Calculated properties

Experiment gives MgGeO3 (C2/c) a volume of 10.88 Å³/atom (293 K, diffraction). HSE06 gives CaIrO3-type magnesium metagermanate a volume of 9.1 Å³/atom.

r2SCAN predicts that SnGeSi in Imm2 has a volume of 25.6 Å³/atom.